huanzalaite (magnesium tungsten oxide), Sr_W, 1 of 8 replaced by r2SCAN+D3(BJ)-ATM (remark: doubtful) => calculated largest spacing between adjacent energy levels near the Fermi level 1.817 eV [experimental value: undoped MgWO4 (wolframite, monoclinic, P2/c): band gap = 4.06 eV]
triclinic Co₄Ni₂Pd₅Pt (P1, #1) by DFT-PBEsol => mean atomic volume 12.8 Å^3/atom
tetragonal AlCs₂H₅ (P4/mmm, #123) by hybrid DFT (HSE06) => mean atomic volume 19.8 Å^3/atom
Ca5MgSe6 (P-62m) by DFT (r2SCAN) => mean atomic volume 30.7 Å^3/atom
Ti3Mo2Si3C8 (P3m1), Al substituting for Si (site 1 of 3), 16.7% Al by mBEEF => D(E) averaged from about 0.4 eV below to about 0.4 eV above EF 0.324 states/eV per atom
triclinic ordered PbS₀.₂₅Se₀.₅Te₀.₂₅ (P1̄, #2), Te_S (q = 0), 32-atom supercell, elemental reference states by DFT (LDA) (remark: doubtful: it includes the strain energy of another functional's geometry) => formation energy 0.25 eV
tetragonal CuAlBr₄ (cuprous aluminum tetrabromide) (P4̄2c, #112) by DFT (LDA) => calculated largest spacing between adjacent energy levels near the Fermi level 2.082 eV, calculated occupied-unoccupied gap 2.082 eV [experimental value: optical gap = 4.39 eV (powder, diffuse reflectance onset)]
hexagonal BaLiSb (P6₃/mmc, #194), Zn_Li, 1 of 8 replaced by PBEsol+D3(BJ) (remark: doubtful) => net μ_spin per cell 0.446 μ_B, maximum site-projected spin moment 0.022 μ_B
tetragonal Al₄Ir₅Mo (P4/mmm, #123), (101) surface plane, 11.4 Å thick film by DFT (r2SCAN) => E_vac − EF 3.96 eV
trigonal ordered HgS₀.₇₅Se₀.₂₅ (P3m1, #156), Te_Se (site 2 of 2), 1 of 6 replaced by hybrid DFT (HSE06) => calculated occupied-unoccupied gap 0.058 eV
trigonal LN, Fᵢ (q = 0), 40-atom simulation cell by vdW-DF => net μ_spin per cell 1 μ_B, maximum site-projected spin moment 0.480 μ_B
cubic HfIrMnRh (F4̄3m, #216) by PBEsol+DMFT => largest paramagnetic-state d-shell local moment at long times 3.974 μ_B, largest instantaneous d-electron local moment 4.071 μ_B
triclinic ordered InP₀.₅Sb₀.₅ (P1, #1), V_In (q = 0) (site 2 of 4), 32-atom simulation cell by DFT-PBEsol => calculated occupied-unoccupied gap 0.000 eV
monoclinic ordered Hf₀.₅Ti₀.₅PtSe₄ (C2, #5) by PET-OMAD-S+D3(BJ) (machine-learned potential) (remark: without LO-TO splitting) => ω_max(Γ) 314 1/cm
tetragonal ordered Ba₂.₅Ca₀.₅Mg₂ (P4/mmm, #123), (110) surface plane, 12.2 Å thick film by DFT (r2SCAN) => D(E) averaged from about 0.2 eV below to about 0.2 eV above EF 1.129 states/eV per atom
Sr2ZnPAs (Cmc21), (110) surface, 12.2 Å film by HISS (remark: doubtful: it includes the strain energy of another functional's geometry) => surface formation energy 0.94 J m⁻²